compound, symmetry, case, method, remark, result, observed
Rh1 Sn2, Fm-3m, -, vdW-DF-cx, -, wavenumber of the lowest-lying optical phonon at the Brillouin zone centre (negative if imaginary) 144.5 1/cm, -
Ba1 O6 Ta2, P-31m, -, HISS, -, theoretical minimum direct energy gap 6.959 eV, "Ba1 O6 Ta2 (tetragonal, P4/mbm): band gap 3.8 eV"
rhombohedral LaFeO3, -, -, DFT (r2SCAN), -, unit-cell parameter a 5.611 Å; lattice parameter c 13.44 Å; D_calc 6.599 g/cc; average nearest-neighbor distance 2.088 Å, "LaFeO3 (orthorhombic perovskite, Pbnm, Pnma): density 6.705 g/cm³ (powder, XRD Rietveld refinement)"
Cr1 Ga1 Ir2 O8, Immm, -, r2SCAN+rVV10, -, net spin moment 0.06 Bohr magnetons per atom, -
Ir2 Ti1, Cmmm, -, DFT (LDA), -, theoretical energy band gap 0.00 eV, -
tetragonal Pt2Si, -, -1% uniaxial strain along [001], DFT (PBEsol), -, mean density of states in a window of roughly ±0.2 eV centred on EF 0.263 states/eV per atom; Fermi velocity averaged over the Fermi surface 9.916 10⁵ m/s; direction-averaged Drude plasma frequency 7.153 eV; intraband plasma energy for polarisation parallel to the basal plane 6.025 eV; unscreened plasma frequency along c 8.995 eV; direction-averaged resistivity scaling figure of merit (ρ0λ) 10.76 10⁻¹⁶ Ω m², -
Heusler MnRu2Sb, -, -, r2SCAN+rVV10, -, mean density of states in a window of roughly ±0.2 eV centred on EF 0.596 states/eV per atom; Fermi velocity averaged over the Fermi surface 3.308 10⁵ m/s; spin polarisation of the electronic states near the Fermi level 89.21 %; largest local spin magnetic moment μ_spin 3.815 μB, "ordered moment 4.4 μB (for Mn, neutron diffraction)"
Li4CaSb2, R-3m, -, optB88-vdW, -, formation energy from the elements -0.83 eV/atom, -
PdAu, R-3m, -, DFT (r2SCAN), -, volume 16.2 Å^3/atom, -
Mg2BeZnSe4, I-42m, -, hybrid DFT (HSE06), -, formation energy from the elements -1.12 eV/atom, -
TiS2, P63mc, -, vdW-DF3-opt2, without LO-TO splitting, ω_max(Γ) 386 1/cm, -
RbBe2F5, C2, +1.5% shear strain between [010] and [100], DFT (r2SCAN), -, average nearest-neighbor distance 1.682 Å; shortest F–X distance (X in the first shell) 1.488 Å; d_max from F to its first coordination shell 1.578 Å, -